First-principles data

crystal & symmetry & case & theory & remark & result & measured \\
\hline
Ba₂CuP & P6₃/mmc, No. 194 & - & r2SCAN+rVV10 & - & shear modulus 6 GPa; Young's modulus 16 GPa & - \\
MnIrTe & F-43m & - & r²SCAN & - & density 10.66 g/cm³; energy above competing phases 188 meV/atom; cohesive energy 4.48 eV/atom; states at Fermi level 0.46 per eV per atom & - \\
Ta₄SiTe₄ & P4/m, No. 83 & - & r2SCAN+rVV10 & - & volume 29.5 Å³ per atom & Ta4SiTe4 (Pbam): volume 25.67 Å³/atom (diffraction) \\
Mg₇Zn₈AlOF₃₁ & Cmm2, No. 35 & - & r2SCAN+rVV10 & - & shear modulus 45 GPa; Young's modulus 119 GPa & - \\
Cu₂Te₃I₂ & R3̄m, No. 166 & - & r2SCAN+rVV10 & - & shear modulus 12 GPa; Young's modulus 31 GPa & - \\
MgAl₂S₄ & P3̄m1, No. 164 & - & r2SCAN+rVV10 & - & bulk modulus 43 GPa & - \\
Bi2NiO6 & P42/mnm & - & r2SCAN+U & - & density 8.38 g/cm³; energy above competing phases 13 meV/atom & - \\
V₂NiPt₅ & P4/mmm, No. 123 & elements: metals & r²SCAN & - & energy of the cheapest swap of two unlike atoms 0.27 eV & - \\
Sr4SnSe2S3 & Imm2 & (101) surface & r²SCAN & - & surface energy 0.38 J/m² & - \\
NiInTe₄ & P2/m, No. 10 & - & r2SCAN+rVV10 & - & exfoliation energy 33.8 meV/Å²; exfoliation energy without the dispersion term 16.8 meV/Å² & - \\
Ti₁₁OsO₂₄ & C222, No. 21 & - & r2SCAN+U & - & net magnetic moment 0.00 μB per atom & - \\
Lu₂MnRhO₆ & P1̄, No. 2 & - & HSE & - & net magnetic moment 0.00 μB per atom & - \\
Bi₈Se (0001) surface & P3̄m1, No. 164 & - & r2SCAN+D4 & perhaps lowered by a distortion & surface energy 0.33 J/m² & - \\
Na₂BaHgTe₂ & P3̄m1, No. 164 & point defect V_{Te}⁰ & r2SCAN+rVV10 & - & change of the net moment by a vacancy 0.00 μB & - \\
TaNb₂Re₃ (112̄0) surface & P3̄m1, No. 164 & - & r²SCAN & - & work function 4.69 eV & - \\
MgHgGeTe₄ & I4̄, No. 82 & point defect Agᵢ & r2SCAN+rVV10 & in a cell of 14 atoms & volume that one added Ag atom takes up 34.4 Å³ & - \\